At the PBEsol level, AlBNP [P3m1] (+0.5% axial strain in the [11-20] direction) shows a mean electron mass of 0.42 electron masses.
According to rSCAN, BInPSb [P3m1] has a mean electron mass of 0.27 electron masses.
At the PBEsol level, ZnO [F-43m] shows a mean electron mass of 0.12 electron masses. Experimentally, ZnO (wurtzite, P63mc) has an electron mass of 0.24 m_e.
According to LDA, rock-salt CaS [Fm-3m] (+0.75% biaxial strain in the (001) plane) (remark: doubtful) has a mean electron mass of 0.39 electron masses.
At the revTPSS level, Cd2SSe [P-4m2] (-2.4% biaxial strain in the (001) plane) shows a mean electron mass of 0.10 electron masses.
According to r²SCAN, vacancy-ordered double perovskite Cl6Rb2Zr (in the Rb2TiCl6 lattice) (remark: doubtful) has a mean electron mass of 1.67 electron masses.
At the LDA level, BN [F-43m] (-1% biaxial strain in the (111) plane) shows a mean electron mass of 0.38 electron masses.
According to r²SCAN, BeZnSe2 (beryllium zinc selenide) [R3m] (ε_biax = +1.5% in the (0001) plane) has a mean electron mass of 0.17 electron masses.
According to PBEsol, cubic CaF2 (pressure: 5 GPa) has a mean electron mass of 0.55 electron masses.
According to PBE, rutile GeO2 (pressure: 1.5 GPa) has a mean electron mass of 0.21 electron masses.
According to PBEsol, ZB InP (pressure: 2 GPa) has a mean electron mass of 0.06 electron masses. When InP (zincblende, F-43m) at ambient pressure is measured, the electron mass is 0.078 m_e.
At the PBE+D3 level, ZnSiN2 [R-3m] shows a mean electron mass of 0.43 electron masses.
According to vdW-DF-cx, fluorite-type F2Sr (ε_biax = -0.75% in the (110) plane) has a mean electron mass of 0.50 electron masses.
According to PBE+SOC, ZnS (zinc sulfide) [F-43m] (in the ZnSe lattice) has a mean electron mass of 0.13 electron masses. Experimentally, unstrained ZnS (cubic, F-43m) has an electron mass of 0.34 m_e.
At the PBE+D3(BJ)+SOC level, zinc-blende CdTe (ε_biax = +2.4% in the (001) plane) shows a mean electron mass of 0.04 electron masses. Measurements on unstrained CdTe (F-43m) find an electron mass of 0.11 m_e (density-of-states).
At the PBEsol level, NaTaN2 (sodium tantalum nitride) [R-3m] shows a mean electron mass of 0.60 electron masses.
According to PBEsol, Ga2AlP3 (gallium aluminum phosphide) [I-4m2] (remark: doubtful) has a mean electron mass of 0.35 electron masses.
At the LDA level, K2PdBr4 [P4/mmm] (+3% uniaxial strain along [001]) shows a mean electron mass of 0.62 electron masses.
At the SCAN level, ordered AlP0.5Sb0.5 [P-4m2] (pressure: 2 GPa) shows a mean electron mass of 0.26 electron masses.
According to LAK, AgBaFS [P4/nmm] has a mean electron mass of 0.43 electron masses.
According to PBE, zinc-blende GaAs [F-43m] (-4.5% biaxial strain in the (111) plane) (remark: doubtful: the gap is so narrow that the bands may be inverted) has a mean electron mass of 0.03 electron masses. When unstrained GaAs (zinc blende, F-43m) is measured, the electron mass is 0.067 m_e (literature value).
At the rSCAN level, HfSiC2 [R3m] (+1% uniaxial strain along [0001]) (remark: doubtful) shows a mean electron mass of 0.62 electron masses.
According to PBEsol, MgZn2O3 (magnesium zinc oxide) [I-4m2] has a mean electron mass of 0.22 electron masses.
At the LDA level, AsGaPSc [R3m] shows a mean electron mass of 0.53 electron masses.
At the PBEsol level, CaMgS2 (calcium magnesium sulfide) [P4/mmm] shows a mean electron mass of 0.33 electron masses.
At the PBEsol+D3(BJ) level, 3C-CSi [F-43m] (ε_biax = -3.6% in the (001) plane) shows a mean electron mass of 0.28 electron masses. In the lab, unstrained CSi (zincblende, F-43m) shows an electron mass of 0.31 m_e.
According to PBEsol, cubic CdF2 (pressure: 5 GPa) has a mean electron mass of 0.37 electron masses. In the lab, CdF2 (Fm-3m) at ambient pressure shows an electron mass of 0.4 m_e.
At the PBEsol level, rhombohedral Al4C3 [R-3m] (pressure: 15 GPa) shows a mean electron mass of 0.34 electron masses.
According to r²SCAN, ScAgS2 (scandium silver sulfide) [P3m1] has a mean electron mass of 0.92 electron masses.
According to LDA, Al3AsP2 [P3m1] has a mean electron mass of 0.32 electron masses.
According to r²SCAN, InGaAlP3 (indium gallium aluminum phosphide) [P3m1] has a mean electron mass of 0.15 electron masses.
According to LDA, HfPtSi (hafnium platinum silicide) [F-43m] has a mean electron mass of 1.07 electron masses.